Computed values

compound  space group  system  theory  remark  highest zone-center phonon frequency [cm⁻¹]  expt.
MgSiO3  No. 12  -  SevenNet-0 (machine-learned potential)  without LO-TO splitting  1007  MgSiO3 (R-3): highest zone-centre phonon 802 cm⁻¹ (powder, 293 K, Raman spectroscopy)
ZnTe (zinc telluride)  No. 181  +0.75% biaxial strain in the (0001) plane  MACE-MPA-0 (machine-learned potential)  without LO-TO splitting  177  unstrained ZnTe (zinc blende, F-43m): highest zone-centre phonon 177 cm⁻¹ (single crystal, 300 K, off-resonance Raman)
Ag2Sb  R-3m  -  PET-OMAD-S (machine-learned potential)  without LO-TO splitting  152  -
Mn2Ag3Ni3  P-4m2  -  MACE-MPA-0 (machine-learned potential)  without LO-TO splitting  227  -